DFT results

crystal & space group & case & functional & remark & result & lab value \\
\hline
ordered Ag$_{3}$Ta$_{0.5}$Nb$_{0.5}$S$_{4}$ & P-4m2 & - & PBEsol & - & ε$_{s}$ 5.5 & - \\
FeSi-type RuSi & P2$_{1}$3 & +1% [110] uniaxial strain & SOGGA11 & without LO-TO splitting & ω$_{max}$(Γ) 437 cm^-1 & - \\
VWP$_{2}$ & Pmc2$_{1}$ & - & PET-MAD-S 1.6 (machine-learned potential) & - & formation energy from the elements -0.64 eV per atom & - \\
Nb$_{3}$VO$_{10}$ & Pm & - & rVV10 & without LO-TO splitting & ω$_{max}$(Γ) 954 cm^-1 & - \\
Hf$_{2}$Nb$_{5}$ & R-3m & - & optB88-vdW & - & electronic DOS in a window of about ±0.2 eV centered on the Fermi energy 1.568 states/eV per atom & - \\
D0a TiCu$_{3}$ & - & - & PET-OMAD-S (machine-learned potential) & - & volume 12.4 Å³ per atom & - \\
Ta$_{3}$Nb$_{2}$Zn & P4/mmm & - & HSE06 & - & electronic DOS in a window of about ±0.2 eV centered on the Fermi energy 0.871 states/eV per atom & - \\
ZrTi3Ag4 & P4mm & - & HSE06 & - & electronic DOS in a window of about ±0.2 eV centered on the Fermi energy 0.463 states/eV per atom & - \\
BiSbIn$_{2}$O$_{6}$ & Pmn2$_{1}$ & +1% [001] uniaxial strain & DD-RSH-CAM+SOC & - & calculated direct gap E$_{g}$,dir 3.524 eV & - \\
ordered In$_{0.5}$Ga$_{0.5}$S$_{0.5}$Se$_{0.5}$ & Cm & (001) biaxial strain, ε = -2.25% & HSE06+D3(BJ) & - & calculated direct gap E$_{g}$,dir 2.555 eV & - \\
ScSb$_{3}$SeTe$_{5}$ & Pm & - & rVV10 & without LO-TO splitting & ω$_{max}$(Γ) 213 cm^-1 & - \\
LiCuIn$_{2}$TeSe$_{3}$ & Cm & - & PBEsol & - & volume 26.2 Å³ per atom & - \\
BeZn$_{3}$Te$_{4}$ & P-4m2 & (100) biaxial strain, ε = +1.2% & OFR2 & - & strain energy E$_{s}$ 2.875 meV/atom; mean biaxial stress (tension positive) 1.274 GPa & - \\
Ca$_{5}$B$_{3}$O$_{9}$F & Cm & -1.5% [010] uniaxial strain & r²SCAN & - & lowest zone-centre optic mode frequency (negative when imaginary) 29.68 cm^-1; one-third of the trace of the high-frequency dielectric tensor 2.793; mean long-wavelength refractive index 1.671 & - \\
Sr$_{2}$NiCuP$_{2}$ & P-6m2 & - & HSE06 & - & lowest zone-centre optic mode frequency (negative when imaginary) 93.79 cm^-1 & - \\
VTl$_{2}$F$_{4}$ & I4/mmm & (001) biaxial strain, ε = +2.4% & PBEsol & - & volume 17.0 Å³ per atom & - \\
TiRhPdAg & Pmmm & - & PBEsol & - & formation energy from the elements -0.44 eV per atom & - \\
ordered Al$_{0.5}$Ga$_{0.5}$Te$_{0.25}$Se$_{0.5}$S$_{0.25}$ & Pm & - & HISS+SOC & - & calculated electronic band gap 2.01 eV & - \\
La2AgCu3 & Pmm2 & - & PET-OMat-S (machine-learned potential) & - & formation energy from the elements -0.23 eV per atom & - \\
cubic Na$_{3}$Sb & - & +1% [001] uniaxial strain & MACE-MPA-0 (machine-learned potential) & - & strain energy E$_{s}$ 0.036 meV/atom; uniaxial normal stress (compression negative) 0.045 GPa & - \\
ZrCl3Br & Pmn21 & - & HSE06+D3(BJ) & - & lowest zone-centre optic mode frequency (negative when imaginary) 35.20 cm^-1 & - \\
Y3As2 & R-3m & - & HSE12s & - & calculated electronic band gap 0.00 eV & - \\
MgPtPdSn & Pmmm & - & HSE12s+SOC & - & electronic DOS in a window of about ±0.2 eV centered on the Fermi energy 0.298 states/eV per atom; avg. Fermi velocity v$_{F}$ 9.974 10⁵ m/s & - \\
Ta2WTi3 & Amm2 & - & PBEsol & - & lowest zone-centre optic mode frequency (negative when imaginary) 76.41 cm^-1; electron-phonon coupling parameter 1.048; electron MFP at 300 K 1.841 nm & - \\
Zn2MnI6 & P-31m & - & r2SCAN+rVV10 & - & volume 32.4 Å³ per atom & - \\
TiCoGe & P-6m2 & - & SCAN+rVV10 & - & calculated electronic band gap 0.00 eV & - \\
CdSc$_{3}$N & Pm-3m & - & HSE06 & - & lowest zone-centre optic mode frequency (negative when imaginary) 144.0 cm^-1 & - \\
LaSeF & R-3m & constrained to the LaSF lattice & r²SCAN & - & calculated direct gap E$_{g}$,dir 3.127 eV & unstrained LaSeF (P4/nmm): band gap 2.3 eV (powder, diffuse reflectance) \\
La$_{2}$PTe & R-3m & - & r²SCAN & - & formation energy from the elements -1.92 eV per atom & - \\
YNb2Ni2 & I4/mmm & - & HSE06 & - & volume 17.7 Å³ per atom & - \\
ordered Ta$_{0.5}$Nb$_{0.5}$Ni$_{3}$ & Cmmm & - & LDA (VWN) & - & electronic DOS in a window of about ±0.4 eV centered on the Fermi energy 0.483 states/eV per atom & - \\
Hf$_{2}$Co & I4/mcm & - & PBEsol+DMFT & - & max. long-lived d moment (PM state) 0.137 Bohr magnetons; largest instantaneous d-shell magnetic moment 1.433 Bohr magnetons; effective mass enhancement 1.119 & - \\